First-principles data

According to r²SCAN+D3(BJ), C14H14N4O6 [P-1, triclinic] (under 1.5 GPa) has a cell volume per atom of 8.1 Å³ per atom. Measurements on C14H14N4O6 (P-1) at ambient pressure find a volume of 9.08 Å³/atom (100 K, diffraction).

According to r²SCAN, SnC [R3m, rhombohedral] has a cell volume per atom of 16.1 Å³ per atom.

At the PET-OMat-S (machine-learned potential) level, Ag2AuCu5 [Amm2, orthorhombic] (under 5 GPa) shows a cell volume per atom of 13.6 Å³ per atom.

According to HSE12s+SOC, YIr2Zn3 [P6/mmm, hexagonal] has a cell volume per atom of 16.9 Å³ per atom.

At the GGA-PBEsol level, PdPt3Si4 [P-1, triclinic] (under uniaxial strain of -1.5% in the [100] direction) shows a cell volume per atom of 14.7 Å³ per atom.

At the GGA-PBEsol level, MgInSnSb [P4mm, tetragonal] (under uniaxial strain of +1.5% in the [001] direction) shows a cell volume per atom of 24.8 Å³ per atom.

At the MACE-MPA-0 (machine-learned potential) level, Pb5Sn2Te7 [Immm, orthorhombic] (Immm ordered phase, 29% dissimilar pairs) shows a cell volume per atom of 34.7 Å³ per atom.

At the HSE level, Pd5Cu [P-62m, hexagonal] shows a cell volume per atom of 14.6 Å³ per atom.

At the r²SCAN level, Sb4Ta2O11 [P-1, triclinic] (under biaxial strain of +1.5% in the (001) plane) shows a cell volume per atom of 15.0 Å³ per atom.

According to GGA-PBEsol, ThSi2-type YSi2 has a cell volume per atom of 18.7 Å³ per atom. Experimentally, YSi2 (P6/mmm) has a volume of 17.53 Å³/atom (diffraction).

At the r²SCAN+rVV10 level, Mo4Te7Se [Cm, monoclinic] (under biaxial strain of -2.4% in the (100) plane) shows a cell volume per atom of 24.3 Å³ per atom.

According to GGA-PBEsol, K4Na2AsBi [P-6m2, hexagonal] has a cell volume per atom of 35.2 Å³ per atom.

According to LDA, Y2TeS [R-3m, rhombohedral] has a cell volume per atom of 23.4 Å³ per atom.

According to rev-vdW-DF2, MgCN2 [C2/m, monoclinic] has a cell volume per atom of 11.0 Å³ per atom.

At the r²SCAN level, MgTa2O6 [Cmmm, orthorhombic] shows a cell volume per atom of 11.5 Å³ per atom. Measurements on MgTa2O6 (P42/mnm) find a volume of 11.38 Å³/atom (diffraction).

According to GGA-PBEsol, Ta2MoO6 [P-31m, trigonal] (remark: doubtful) has a cell volume per atom of 11.4 Å³ per atom.

According to r²SCAN, Pd7Cd [Fm-3m] has a cell volume per atom of 15.4 Å³ per atom.

At the r²SCAN level, Zn8Sn [I4/mmm, tetragonal] shows a cell volume per atom of 15.9 Å³ per atom.

At the r²SCAN level, MgZnNa4Si2Se8 [Amm2, orthorhombic] shows a cell volume per atom of 26.6 Å³ per atom.

At the HSEsol level, Cs4Au2PBi [Amm2, orthorhombic] shows a cell volume per atom of 38.3 Å³ per atom.

At the r²SCAN level, Sn8GePb7 [P-4] (-1.6% biaxial strain in the (110) plane) shows a cell volume per atom of 36.7 Å³ per atom.

According to GGA-PBEsol, K2AuCuTe2 [C2/m, monoclinic] has a cell volume per atom of 34.8 Å³ per atom.

At the HSE06+D3 level, C14H4Se12 [P21, monoclinic] shows a cell volume per atom of 18.9 Å³ per atom.

At the PET-OMat-S (machine-learned potential) level, RuCo3 [P-6m2, hexagonal] shows a cell volume per atom of 11.7 Å³ per atom.